C10H8ClNO (P-1): calculated and measured properties

### Volume
| source | value | notes |
|---|---|---|
| r2SCAN+rVV10 | 9.48 Å³/atom | calculated |
| expt. | 9.86 Å³/atom | 100 K, diffraction |